Calculated properties

With DD-RSH-CAM, we obtain for cubic CdFrCl3 (space group #221) (shear strain of +1.5% between the [110] and [001] directions) a computed minimum direct band gap of 5.125 eV. With PBEsol, we obtain for orthorhombic AlIn3N2Sb2 (space group #25) a volume per atom of 22.0 Å3/atom. Calculations on orthorhombic Se (space group #67) with HSE06+D3 yield a computed minimum direct band gap of 1.390 eV. Measurements on Se (P3221) find a smallest direct gap of 1.95 eV (at an unstated temperature). Calculations on trigonal Ni2AlCo3 (space group #156) with PET-OMat-S (machine-learned potential) yield a wavenumber of the lowest-lying optical phonon at the Brillouin zone centre (negative if imaginary) of 83.33 1/cm.